Calculated properties

At the r2SCAN level, spinel CdIn2O4 (No. 227) shows a computed minimum direct energy gap of 1.610 eV.
According to PET-OMat-S (machine-learned potential), Cu (No. 225) has a mean atomic volume of 12 Å³ per atom. In the lab, it shows a volume of 11.81 Å³/atom (diffraction).
At the r2SCAN level, CdF2 (No. 136) shows a ΔE relative to P6222 of -303.2 meV per atom.
At the PET-OMat-S (machine-learned potential) level, a 2D slab of SbTe2 (cell parameters taken from CoTe2) shows a wavenumber of the lowest-lying optical phonon at the Brillouin zone centre (negative if imaginary) of 82.84 cm-1.
According to PET-OMat-S (machine-learned potential), AgNi2Al3 (No. 10) has a compression modulus of 128 GPa.
At the PET-OMAD-S (machine-learned potential) level, HfVNb2N4 (P2/m) (-0.8% biaxial strain in the (100) plane) shows a mean atomic volume of 10 Å³ per atom.
At the PBEsol level, Pb3C2Ge (No. 156) (ε_[0001] = +3%, uniaxial) shows a mean atomic volume of 22 Å³ per atom.
At the r2SCAN level, ScFe5Sn2C2 (I4/mmm) (remark: not the ground state; doubtful: it includes the strain energy of another functional's geometry) shows a ΔH_f of 0.1 eV per atom.
At the PBEsol level, TiTaNb2 (No. 47) shows a D_calc of 10.01 g cm⁻³, a ⟨d_NN⟩ of 2.811 Å, a lattice parameter a of 3.244 Å, a lattice parameter b of 4.592 Å, a c-axis length of 4.618 Å and a mean bond length between the Nb site and its 8 nearest neighbours of 2.816 Å.
At the PBE level, In2NAs (R3m) (+0.5% biaxial strain in the (11-20) plane) shows a c-axis length of 20.11 Å, a D_calc of 5.900 g cm⁻³, a ⟨d_NN⟩ of 2.325 Å, a shortest In–neighbor distance in the first coordination shell of 2.190 Å, a longest In–X distance (X = first-shell neighbor) of 2.351 Å and an out-of-plane strain normal to (11-20) of -0.448 %.
At the r2SCAN level, Ag2CuSn (P21/m) (-0.75% biaxial strain in the (010) plane) shows a lattice parameter a of 4.873 Å, a lattice parameter b of 4.603 Å, a c-axis length of 6.138 Å, a D_calc of 9.599 g cm⁻³, a ⟨d_NN⟩ of 2.748 Å and a shortest Sn–neighbor distance in the first coordination shell of 2.691 Å.
According to GLLB-SC, Al2B3N4P (No. 8) has a computed minimum direct energy gap of 1.617 eV.